Computed values

According to hybrid DFT (HSE06), monoclinic SrGeCl₄ (P2₁) has a calculated least direct gap of 4.67 eV.
At the hybrid DFT (HSE06) level, CaB2C2 (I4/mcm) shows a calculated least direct gap of 1.68 eV.
According to r2SCAN+D4, orthorhombic Te₂SO₇ (Pmn2₁) has a calculated least direct gap of 4.10 eV.
At the hybrid DFT (HSE06) level, BaSeS (C2/m) shows a calculated least direct gap of 2.41 eV.
At the DFT (r2SCAN) level, rhombohedral YOF shows a calculated least direct gap of 5.49 eV. Measurements on YOF (R-3m) find a band gap of 7.2 eV (powder).
According to hybrid DFT (HSE06), monoclinic BiK₃O₄ (P2/c) has a calculated least direct gap of 2.72 eV.
At the hybrid DFT (HSE06) level, monoclinic SnMgI₄ (C2/m) shows a calculated least direct gap of 3.08 eV.
At the hybrid DFT (HSE06) level, monoclinic PbAsF₉ (C2/c) shows a calculated least direct gap of 3.09 eV.
According to DFT (r2SCAN), Ca2La3H13 (C2/m) has a calculated least direct gap of 2.42 eV.
At the hybrid DFT (HSE06) level, orthorhombic CdCl₂ (Pnnm) shows a calculated least direct gap of 4.23 eV. Measurements on CdCl2 (R-3m) find a band gap of 6.4 eV (single crystal, near-normal-incidence reflectance).
At the DFT (r2SCAN) level, TiFeOsSi (F-43m) shows a calculated least direct gap of 0.89 eV.
At the HSE06+D3 level, cubic WSeBr (F-43m) shows a calculated least direct gap of 1.88 eV and a density of 9.13 g/cm³.
According to hybrid DFT (HSE06), Ti2CO2 (P-3m1) has a calculated least direct gap of 1.40 eV.
According to HSE06+D3, CdI2-type MgI2 (P-3m1) has a calculated least direct gap of 4.88 eV, a density of 4.77 g/cm³ and an energy above competing phases of -705 meV/atom. Experiment gives it a density of 4.43 g/cm³ (observed density).
According to hybrid DFT (HSE06), AlN has a calculated least direct gap of 5.63 eV. Experiment gives it a band gap of 6.3 eV (2H wurtzite, direct).
At the hybrid DFT (HSE06) level, cubic TaTl₃Te₄ (I-43m) shows a calculated least direct gap of 2.00 eV.
According to hybrid DFT (HSE06), orthorhombic CaN₆ (Fddd) has a calculated least direct gap of 4.76 eV.
At the hybrid DFT (HSE06) level, tetragonal B₄AsP₃ (I-42m) shows a calculated least direct gap of 2.06 eV.
At the r2SCAN+rVV10 level, monoclinic SnGeSeS (P2₁/m) shows a calculated least direct gap of 1.18 eV.
At the hybrid DFT (HSE06) level, defect chalcopyrite Ga₂HgS₄ shows a calculated least direct gap of 2.66 eV. As measured, it has a smallest direct gap of 2.85 eV (single crystal, 300 K, approximate, onset of direct transitions, Schottky barrier photosensitivity spectrum).
At the hybrid DFT (HSE06) level, rhombohedral ZrNBr (R-3m) shows a calculated least direct gap of 3.05 eV.
At the hybrid DFT (HSE06) level, cubic Rb₂SeCl₆ (Fm-3m) shows a calculated least direct gap of 3.40 eV.
At the hybrid DFT (HSE06) level, B2 RbH shows a calculated least direct gap of 4.34 eV. Measurements on RbH (Fm-3m) find an optical gap of 4.91 eV (at an unstated temperature, by optical transmission).
At the HSE06+D3 level, rhombohedral CaPbB₂O₆ (R-3) shows a calculated least direct gap of 4.53 eV, a density of 5.33 g/cm³ and an energy above competing phases of -6 meV/atom.